Calculated properties

TlSnF5 (P4/m) | r2SCAN+rVV10 | formation energy per atom -2.54 eV atom⁻¹
PbTeS3 (P212121) | r²SCAN | formation energy per atom -0.23 eV atom⁻¹
InMgCl3 (R-3) | vdW-DF3-opt2 | formation energy per atom -1.61 eV atom⁻¹
Sn3TeI2Br2 (P-3m1) | r2SCAN+rVV10 | formation energy per atom -0.55 eV atom⁻¹
Bi2Pt2Ba (P4/nmm) | r2SCAN+rVV10 | formation energy per atom -0.67 eV atom⁻¹
GaFeK2Te4 (I-42m) | r2SCAN+rVV10 | formation energy per atom -0.67 eV atom⁻¹
AlV2B2 (P-6m2) | PBE | formation energy per atom -0.62 eV atom⁻¹
MgReCO6 (P-1) | r²SCAN | formation energy per atom -1.94 eV atom⁻¹
ZnBeIr2 (Fm-3m) | r²SCAN | formation energy per atom -0.27 eV atom⁻¹
Tl5Te3 (I4/mcm) | r2SCAN+rVV10 | formation energy per atom -0.34 eV atom⁻¹; vs experiment: formation enthalpy = -173 kJ/mol (experimental value quoted from earlier work)
PtSnTe (Pca21) | r2SCAN+rVV10 | formation energy per atom -0.58 eV atom⁻¹
S3O8 (P1) | r2SCAN+rVV10 | formation energy per atom -1.08 eV atom⁻¹
CaRbH2F (P4/mmm) | r2SCAN+rVV10 | formation energy per atom -1.60 eV atom⁻¹
NaLiB2C2N2H6 (P-3m1) | HSE06 | formation energy per atom -0.23 eV atom⁻¹
CdK5P2 (P-3m1) | r²SCAN | formation energy per atom -0.38 eV atom⁻¹
hafnium oxydifluoride (P4/mmm) | HSE06 | formation energy per atom -3.70 eV atom⁻¹
SnCoRh2 (I4/mmm) | r²SCAN | formation energy per atom -0.27 eV atom⁻¹
CrNi2O3 (Immm) | r2SCAN+U | formation energy per atom -1.35 eV atom⁻¹
GaAgCs2F6 (P63mc) | r2SCAN+rVV10 | formation energy per atom -2.74 eV atom⁻¹
BeK2Cl4 (I-42m) | r2SCAN+rVV10 | formation energy per atom -2.04 eV atom⁻¹; vs experiment: BeK2Cl4 (phase not stated): formation enthalpy = -1406.7 kJ/mol, or -2.0828 eV/atom (298 K)
BiNa2K (Fm-3m) | r²SCAN | formation energy per atom -0.53 eV atom⁻¹
ZrCl3 (P63/mcm) | optB86b-vdW | formation energy per atom -1.98 eV atom⁻¹; vs experiment: ZrCl3 (phase not stated): formation enthalpy = -170.7 kcal/mol (298 K)
HgAg2PtTh2 (P-6m2) | r²SCAN | formation energy per atom -0.47 eV atom⁻¹
Ag3TiSc2C2 (R-3m) | r²SCAN | formation energy per atom -0.45 eV atom⁻¹